Computed values

- monoclinic NiAg$_2$Cu$_3$ (space group P2/m, monoclinic): BLYP mean density of states in a window of roughly ±0.2 eV centred on E$_F$ 0.445 states/eV per atom
- rhombohedral InGa$_4$P$_2$Sb$_3$ (space group R3m, rhombohedral), on the lattice of InGa4P2As3: r2SCAN average nearest-neighbor distance 2.385 angstrom, ⟨d$_{NN}$⟩ (Sb site, 4-fold coordination) 2.512 angstrom
- Ti3S2Se4 (space group P3m1), +1% biaxial strain in the (0001) plane: HSE06+D3(BJ) volume 19.8 Å³/atom
- cubic lithium orthovanadate (Li$_3$VO$_4$) (space group P$\bar{4}$3m, cubic): PBEsol volume 10.5 Å³/atom; vs lab value: Li3VO4 (Pmn21): volume 10.65 Å³/atom (diffraction)